Calculated properties

According to LDA, MnBi$_{2}$Se$_{2}$Te$_{2}$ [#160] has a CBM effective mass of 0.12 mₑ. According to PBEsol, the (100) surface of θ-Al2O3 [C2/m] (22.9 Å film) has an electron affinity of 2.58 eV. When Al2O3 (phase not stated) is measured, the electron affinity is 1.92 eV. At the PBE level, the (10-10) surface of MoCrC2 [P-3m1] (4.9 Å film) (remark: doubtful) shows an electron work function of 4.51 eV. According to PBEsol, ZnSiCS [#160] (remark: without LO-TO splitting) has a highest Γ-point phonon frequency of 681 cm^-1. At the PBE+D3(BJ) level, an atomically thin sheet of PbSnBr$_{6}$ [#146] (N = 2 layers) (remark: doubtful) shows an electron affinity of 5.30 eV. At the PBE level, the (100) facet of BAlN$_{2}$ [#31] (12.7 Å thick) (remark: doubtful: it includes the strain energy of another functional's geometry) shows a surface energy γ of 0.67 J/m^2. At the r2SCAN level, the point defect B$_{\mathrm{Si}}$ (site 4 of 4) in ordered Sn$_{0.5625}$Si$_{0.4375}$ [#35] (doped with 7.14% boron) shows a near-Fermi-level density of states (DOS, window half-width ≈ 0.4 eV) of 0.107 states/eV per atom. At the LDA level, the (110) facet of rutile-type silica (12.0 Å thick) shows an electron affinity of 4.44 eV. When SiO2 (amorphous) is measured, the electron affinity is 0.9 eV (300 K, approximate). At the PBE level, Ga$_{3}$Sn [#8] shows a shortest interatomic distance d$_{min}$ of 2.555 Å. According to RPBE, the (001) facet of rock-salt hafnium carbide [#225] (7.0 Å thick) (remark: doubtful: it includes the strain energy of another functional's geometry) has a surface energy γ of 1.68 J/m^2. When HfC (phase not stated) is measured, the mean surface energy is 1.825 J/m² (1773 K, multiphase equilibrium). At the PBE level, cubic aluminum antimonide shows a Hill shear modulus of 28.85 GPa, a Young's modulus E in the Hill approximation of 72.50 GPa, a stiffness matrix element C11 of 76.79 GPa, a stiffness matrix element C12 of 36.04 GPa, a stiffness matrix element C44 of 36.42 GPa and a Poisson's ratio (Voigt–Reuss–Hill average) of 0.257. Measurements on it find a shear modulus of 31.9 GPa, a Young's modulus of 83 GPa (polycrystal, 298 K), a C11 of 89.39 GPa (sphalerite, 300 K, ultrasonic wave propagation), a C12 of 43.4 GPa, a C44 of 41.6 GPa (cubic ZnS structure) and a Poisson's ratio of 0.33 (zincblende). According to PBE, Sc$_{4}$Pd$_{3}$PtSb$_{4}$ [#215] (remark: doubtful: it includes the strain energy of another functional's geometry) has an E$_{form}$ of -1.02 eV/atom.